Simulation summary

Q: What does DFT (PBE) give for Tc (Fm-3m)?
A: The unit-cell parameter a is 3.869 Å, the density is 11.23 g/cm^3, the average nearest-neighbour interatomic distance is 2.736 Å and the shortest Tc nearest-neighbor distance is 2.736 Å.
When Tc (hex, P63/mmc) is measured, the density is 11.5 g/cm³.

Q: What does PET-OMat-S (machine-learned potential) give for LiScCoH5 (P4/nmm) (remark: without LO-TO splitting)?
A: The top zone-centre optical mode is 1777 cm⁻¹.

Task: estimate the DFT-LDA result for CoNiSi₄ (R3̄m) (uniaxial strain ∥ [0001]: +1.5%).
Answer: mean density of states in a window of roughly ±0.2 eV centred on EF 0.179 states/eV per atom, elastic strain energy 2.475 meV atom⁻¹ and applied uniaxial stress (σ > 0 for tension) 4.246 GPa

Q: What does PET-OMat-S (machine-learned potential) give for In₃GaN₄ (Pm) (uniaxial strain ∥ [010]: -0.8%)?
A: The cell volume per atom is 14.9 Å³ per atom.

Task: estimate the SevenNet-l3i5 (machine-learned potential) result for Al₃GaAs₄ (P4̄3m) (+4.5% biaxial strain in (111), no Poisson relaxation).
Answer: elastic strain energy 41.85 meV atom⁻¹ and mean in-plane normal stress in the tension-positive convention 5.692 GPa

Q: What does DFT-LDA give for Mg₃Ga₂O₅Cl₂ (I4/mmm)?
A: The ΔEf is -2.17 eV/atom.

Q: What does DFT (PBE) give for Dy₇Co₃B₈ (P6/mmm)?
A: The ΔEf is -0.23 eV/atom.

Q: What does DFT-LDA give for InGa2N3 (I-4m2) (+2% uniaxial strain along [001])?
A: The hole eff. mass (directional harmonic avg.) is 0.207 m0.

Task: estimate the CHGNet 0.3.0 (machine-learned potential) result for rutile GeO₂.
Answer: bulk modulus B 185 GPa
When GeO2 (P42/mnm) is measured, the bulk modulus is 259 GPa (single crystal, ultrasonics).

Q: What does DFT (PBE) give for Sr2CuO3 (Immm) (+0.75% uniaxial strain along [010])?
A: The cell volume per atom is 14.9 Å³ per atom.
Experimentally, unstrained Sr2CuO3 (Immm) has a volume of 14.54 Å³/atom (diffraction).

Q: What does PBEsol+U give for BaPbHf2O6 (Amm2)?
A: The conduction-band effective mass is 0.98 m0.

Task: estimate the DFT (PBE) result for BaCaMg₂Zn₂ (Amm2).
Answer: ΔEf -0.13 eV/atom